First-principles data

1. InAl4Sb5 (space group #160), P = 3 GPa: PET-OMat-S (machine-learned potential) volume per atom 29.7 Å³/atom
2. B1 GaN: r2SCAN+SOC volume per atom 9.4 Å³/atom [observed: GaN (P63mc): volume = 11.52 Å³/atom (diffraction)]
3. SnPb (space group Fm-3m): PET-OMAD-S (machine-learned potential) volume per atom 30.2 Å³/atom
4. Sr2CuO4 (space group #139), uniaxially strained by +3% along [001]: PET-OMat-S (machine-learned potential) volume per atom 13.6 Å³/atom